DFT results

[PW91] Co5Pd3 (space group P-6m2): magnetization M = 1.20 μB per atom
[PBE+U] MnZnO2 (space group P3m1), FM: magnetization M = 1.25 μB per atom
[PBE] TaNb2Fe9 (space group P63mc): magnetization M = 1.16 μB per atom
[LDA] Co2PdNi3 (space group P3m1), -3% biaxial strain in the (0001) plane: magnetization M = 0.90 μB per atom
[r2SCAN] manganese(II) selenide (MnSe) (space group R-3m), lattice fixed to that of MnS: magnetization M = 0.00 μB per atom
[PBE+U] RbTiV2O7 (space group P2/c): magnetization M = 0.09 μB per atom
[PBE+U] perovskite RbMnF3 (space group Pm-3m), +2% biaxial strain in the (001) plane: magnetization M = 0.00 μB per atom
[revPBE] Mn6PbGaC2 (space group P4/mmm): magnetization M = 0.91 μB per atom
[PBE] PrZn5 (space group P6/mmm): magnetization M = 0.40 μB per atom
[LDA] vanadium(IV) sulfide (VS2) (space group P63mc), lattice fixed to that of SnS2: magnetization M = 0.35 μB per atom
[PBE+U] LuV4Ag3O12 (space group C2/m): magnetization M = 0.01 μB per atom
[HSE06] SnReS4 (space group Imma): magnetization M = 0.18 μB per atom
[PBEsol] bcc elemental iron, ε_biax = -3% in the (001) plane: magnetization M = 2.13 μB per atom [expt.: unstrained Fe (Im-3m): saturation moment per atom = 2.2 μB (bulk)]
[PBEsol] RuNbO4 (space group Cmmm), ε_biax = +2.4% in the (100) plane: magnetization M = 0.12 μB per atom
[PBE+U] KNaNiF4 (space group P4/mmm): magnetization M = 0.00 μB per atom
[PBEsol] FeMoAs2 (space group Pmn21), -4.5% biaxial strain in the (100) plane: magnetization M = 0.49 μB per atom
[PBE] L21 Co2MnGa: magnetization M = 1.03 μB per atom [expt.: saturation moment per atom = 1.02 μB]
[PBE] La2RuCoO6 (space group Fm-3m): magnetization M = 0.37 μB per atom
[RPBE] CrTiHfN3 (space group I4mm), applied [110]–[001] shear of +6.75%: magnetization M = 0.34 μB per atom
[PBE] FeSbO4 (space group F222), +2.4% biaxial strain in the (100) plane: magnetization M = 0.00 μB per atom
[rev-vdW-DF2] RuCoPtNi (space group Pmmm), lattice fixed to that of FeCoPtNi: magnetization M = 0.45 μB per atom
[LDA] VZr3SSe7 (space group P3m1), lattice fixed to that of HfZr3SSe7: magnetization M = 0.09 μB per atom
[LDA] AlVO2Se2 (space group P-6m2), at 4 gigapascals: magnetization M = 0.06 μB per atom
[PBE] NaCl-type thulium monophosphide (remark: not the ground state): magnetization M = 0.82 μB per atom
[PBE+U] cubic CaVO3 (space group Pm-3m), at 9 GPa (remark: doubtful): magnetization M = 0.20 μB per atom
[vdW-DF-cx] spinel iron thiochromite, at 4 gigapascals: magnetization M = 0.29 μB per atom [expt.: FeCr2S4 (normal spinel, Fd-3m) at ambient pressure: saturation moment per atom = 0.2686 μB (single crystal, 4.2 K, SQUID magnetometry)]
[r2SCAN] La2NiSnO6 (space group P21/c): magnetization M = 0.20 μB per atom
[PBE] Co9Ag (space group Amm2), lattice fixed to that of Co9Cu: magnetization M = 1.45 μB per atom
[TPSS] MnCoOS (space group Cm), uniaxial [010] strain of +2%: magnetization M = 0.00 μB per atom
[PBEsol] MnTiCl6, nanosheet: magnetization M = 0.62 μB per atom
[r2SCAN] ilmenite-type MnNiO3, uniaxial [1-100] strain of +3% (remark: not the ground state): magnetization M = 1.00 μB per atom [expt.: unstrained MnNiO3 (R-3): saturation moment per atom = 0.088 μB (298 K, room temperature, not ground state)]
[PBE] VWSi4 (space group Amm2): magnetization M = 0.09 μB per atom